Simulation summary

When a (110) thin film of W (thickness ~11 Å, Au replacing the outermost W atoms) is calculated with PBEsol, the density of states within about 0.2 eV of the Fermi energy is 0.711 states/eV per atom.
When YInGeMoS<sub>8</sub> (space group I-4m2) is calculated with PBE (remark: doubtful), the density of states within about 0.4 eV of the Fermi energy is 0.277 states/eV per atom.
When a neutral vacancy on the Nb sublattice (V<sub>Nb</sub>) (site 1 of 2) in Ti<sub>4</sub>Nb<sub>3</sub>Al<sub>9</sub> (space group P4/mmm) (32 atoms/cell) is calculated with MS2 (remark: doubtful: the average over energy may be far from the value at the Fermi level itself, and can even change the other way), the density of states within about 0.4 eV of the Fermi energy is 0.619 states/eV per atom.
Experiment gives bulk Au (Fm-3m) a band gap of 0 eV (a metal, no gap). When the (111) surface of Au (16.5 Å thin film) is calculated with PBE, the calculated bandgap is 0.00 eV.
When the (111) surface of B32 LiZn (14.0 Å thin film) is calculated with PBEsol, the E<sub>vac</sub> − E<sub>F</sub> is 2.95 eV.
When a neutral Sc interstitial in Y2Sc3N5 (space group C2/m) (30-atom cell) is calculated with PBEsol, the maximum host-atom displacement Δr<sub>max</sub> is 1.913 Å.
Measurements on Sc3In (P63/mmc) find a volume of 23.13 Å³/atom (diffraction). We ran PBEsol on L12 Sc<sub>3</sub>In and found that its average volume per atom is 22.1 Å³/atom.
When a Nb substitutional on W (Nb<sub>W</sub>) in ordered W<sub>0.5</sub>Mo<sub>0.5</sub>O<sub>3</sub> (space group Pm) (1/4 substitution) is calculated with LDA+U (remark: doubtful), the M<sub>tot</sub> per cell is 0.320 Bohr magnetons and the maximum atom-resolved spin moment is 0.032 Bohr magnetons.
We ran r²SCAN on Li<sub>4</sub>NiPdAs<sub>4</sub> (space group C2/m) and found that its density of states within about 0.2 eV of the Fermi energy is 0.172 states/eV per atom.
When a free-standing 2D crystal of InSbSeTe<sub>2</sub> is calculated with HSE06 (remark: doubtful), the ionization energy is 5.77 eV.
We ran r²SCAN on the (010) surface of In2AlAs2Sb (space group Imm2) (8.7 Å film) and found that its ionization energy is 4.91 eV.
When the (11-20) surface of CoCu (space group R-3m) (3.7 Å thin film) is calculated with PBE, the magnetic moment per atom is 0.90 Bohr magnetons per atom.
When 3R-NbSe<sub>2</sub> (space group R3m) is calculated with optB86b-vdW, the density of states within about 0.2 eV of the Fermi energy is 0.867 states/eV per atom and the mean carrier speed at the Fermi energy is 2.639 10⁵ m/s.
Measurements on TiO2 (rutile, P42/mnm) find a mean surface energy of 2.2 J/m² (anhydrous surface). We ran PBE on the (100) surface of TiO2(B) (space group C2/m) (5.9 Å film) and found that its surface energy γ is 0.38 J m⁻².
When a neutral vacancy on the Li sublattice (V<sub>Li</sub>) (next to 4 Bi and 4 Li) in cubic Li<sub>3</sub>Bi (space group Fm-3m) (Li-rich limit, 32-atom supercell) is calculated with PBEsol (remark: doubtful), the defect formation energy is 1.13 eV.
We ran LDA on an As substitutional on S (As<sub>S</sub>) in Hf<sub>2</sub>ZrS<sub>2</sub>Se<sub>4</sub> (space group Cm) (1/6 substitution) (remark: doubtful: it includes the strain energy of another functional's geometry) and found that its energy of substitution is 2.36 eV.
We ran LDA on the (110) surface of AlCu (space group P4/mmm) (7.9 Å thin film) (remark: doubtful: it includes the strain energy of another functional's geometry) and found that its surface energy γ is 1.70 J m⁻².
We ran RPBE on a neutral vacancy on the Ti sublattice (V<sub>Ti</sub>) in Mg<sub>2</sub>TiSiO<sub>6</sub> (space group R3) (relative to the pure elements, supercell of 40 atoms) (remark: doubtful: it includes the strain energy of another functional's geometry) and found that its defect formation energy is 13.81 eV.
In experiments on GeTe (R3m), the electron affinity is 4.2 eV (2e+20 carriers per cm³, from Al-Al2O3-GeTe junction, tunnelling). We ran PBEsol+SOC on the (100) surface of cubic GeTe (17.9 Å thin film) (remark: doubtful: the cells may differ in a second way, such as a distortion that only some of them made, so their differences needn't come from the stated change) and found that its electron affinity (EA) is 3.89 eV.
When Cd substituting for Cu (site 4 of 4) in PdCu7 (space group Pmmm) (14.3% Cd) is calculated with LDA, the density of states within about 0.4 eV of the Fermi energy is 0.303 states/eV per atom.
When the (010) surface of ordered Sc<sub>0.6</sub>In<sub>0.2</sub>Al<sub>0.2</sub>N (space group Imm2) (4.5 Å thin film) is calculated with PET-OMat-S (machine-learned potential), the surface energy γ is 0.91 J m⁻².
When the (110) surface of vacancy-ordered double perovskite Cs<sub>2</sub>PtBr<sub>6</sub> (7.5 Å thin film) is calculated with PBEsol, the electron affinity (EA) is 4.73 eV.
When N substituting for C in LiC (space group Immm) (1 in 16) is calculated with PBEsol (remark: doubtful: the moment doesn't fit the electron count, so bands are partly filled on this k-mesh), the M<sub>tot</sub> per cell is 0.776 Bohr magnetons and the maximum atom-resolved spin moment is 0.078 Bohr magnetons.
When a Nb substitutional on Hf (Nb<sub>Hf</sub>) in ordered Hf<sub>0.5</sub>Zr<sub>0.5</sub>SiO<sub>4</sub> (space group I-4m2) (1/4 substitution) is calculated with PBE, the M<sub>tot</sub> per cell is 1 Bohr magnetons.